First-principles data

We ran DFT-PBE on Lu6FeSb2 (P-62m) and found that its volume per atom is 25.1 A^3/atom. In the lab, Lu6FeSb2 (P-62m) shows a volume of 24.87 Å³/atom (diffraction).
When Cs2PdO2 (Immm) is calculated with DFT-PBE, the volume per atom is 21.0 A^3/atom.
When Fe9Cr3O16 (C2/m) is calculated with r2SCAN+U, the volume per atom is 10.8 A^3/atom.
When NaAgPdBr6 (R3) is calculated with r2SCAN+rVV10, the volume per atom is 26.3 A^3/atom.